DFT results

Calculations on B3 P2 Sb1 [P3m1] (+1.5% biaxial strain in the (0001) plane, other dimensions held) with revTPSS yield a ΔE vs. the undeformed cell of 6.515 meV per atom and a mean in-plane normal stress in the tension-positive convention of 4.991 GPa. With rev-vdW-DF2, we obtain for Li2 Pd1 Sb1 [F-43m] a volume per atom of 16.4 A^3/atom. Calculations on C8 Pb1 Si7 [F-43m] with PET-OMAD-S (machine-learned potential) yield a volume per atom of 11.2 A^3/atom. Calculations on Au2 Pd1 Zn1 [I-4m2] with PBEsol (remark: without LO-TO splitting) yield an ω_max(Γ) of 177 cm-1. Calculations on Ag5 Mg4 Pd1 Sn2 [Cm] with BEEF-vdW (remark: doubtful: it includes the strain energy of another functional's geometry) yield an energy relative to the composition-weighted average of Mg2Pd3Sn and Mg2Ag3Sn in their P-3m1 forms of -7.549 meV per atom. With WC, we obtain for In2 Ta1 Ti3 [P-3m1] an enthalpy of formation of -0.18 eV atom⁻¹. With SevenNet-l3i5 (machine-learned potential), we obtain for N1 Ni1 Si1 Y1 [P4/nmm] an incompressibility of 148 GPa. Calculations on Ag1 Al2 Li1 Se4 [I-42m] with BEEF-vdW yield an enthalpy of formation of -0.85 eV atom⁻¹. With mBEEF, we obtain for Ca4 Cl1 Sb1 Te2 [I4/mmm] (remark: doubtful) an average electron effective mass of 0.43 m_e. Calculations on lead hafnate [R3m] with HSE06 yield a computed direct band gap of 4.181 eV. Measurements on PbHfO3 (perovskite, Pbam) find a band gap of 3.4 eV (optical measurement). With HSE06, we obtain for Na2Li2SnO4 [C2/m] (+1.5% uniaxial strain along [100]) a computed direct band gap of 3.824 eV. With r2SCAN, we obtain for S1 Sc2 [I4/mmm] a mass density of 3.847 g cm⁻³, an average nearest-neighbor distance of 2.682 angstrom, a length of lattice vector a of 3.773 angstrom, a c lattice constant of 14.80 angstrom and an average distance from the S site to its 9 nearest neighbors of 2.749 angstrom. Calculations on Au3Cu [I4/mmm] with EAM (force field) yield a volume per atom of 15.7 A^3/atom. In experiments on Au3Cu (Pm-3m), the volume is 15.58 Å³/atom (diffraction). With EV93, we obtain for Na2ZnO2 [I4/mmm] a direction-averaged optical dielectric constant of 3.039 and a directionally averaged long-wavelength refractive index of 1.743. Calculations on La3 Lu1 S4 [Cmmm] with HSE06 yield a computed energy gap of 0.00 eV. Calculations on Ge1 Pd1 Se4 [P2/m] with r²SCAN+rVV10 yield a computed energy gap of 0.00 eV. With r2SCAN, we obtain for Br6 Mo1 Na2 [R-3] (-3% uniaxial strain along [11-20]) a near-Fermi-level density of states (DOS, window half-width ≈ 0.2 eV) of 0.388 states/eV per atom, a spin polarization around the Fermi energy of 100 % and a max. atomic spin moment m_s of 1.684 μ_B. With PBEsol, we obtain for Ca1 Co1 Ge2 Ru1 [I-4m2] a basal-plane ρλ of 16.86 10⁻¹⁶ Ω m², a bulk resistivity × MFP, c direction of 11.50 10⁻¹⁶ Ω m², a Voigt-Reuss-Hill Poisson ratio ν_VRH of 0.283, a longitudinal wave velocity of the polycrystalline aggregate of 5.246 km s⁻¹, a polycrystalline transverse sound velocity of 2.884 km s⁻¹ and a θ_D from elastic constants of 373.9 K. With PBEsol, we obtain for Ge1 Ta1 Ti1 [Fmmm] a volume per atom of 16.2 A^3/atom. Calculations on Br3 Cl1 I4 Se4 [P1] with rVV10 yield a volume per atom of 36.1 A^3/atom. Calculations on Al1 In1 N2 [P3m1] (+0.75% uniaxial strain along [0001]) with HSE06 yield a computed direct band gap of 1.680 eV. As measured, Al0.5In0.5N (alloy, wurtzite, P63mc) has an optical gap of 2.56 eV (film, sputtered on sapphire, degenerate n-type 10^20-10^21 cm-3, Burstein-Moss shifted). Calculations on Pt2SiGe3 [Pn-3m] with rMS-RPBEl yield a near-Fermi-level density of states (DOS, window half-width ≈ 0.4 eV) of 0.361 states/eV per atom and an energy relative to the composition-weighted average of PtSi2 and PtGe2 in their Fm-3m forms of 22.51 meV per atom. Calculations on CoHgC4N4Se3S [P1] (on the lattice of CdHgC4N4Se3S) with GW (G0W0 from HSE06) yield a computed energy gap of 3.97 eV. With r2SCAN, we obtain for Cu3Au-type Pt3In (+0.75% uniaxial strain along [111]) (remark: without LO-TO splitting) an ω_max(Γ) of 181 cm-1.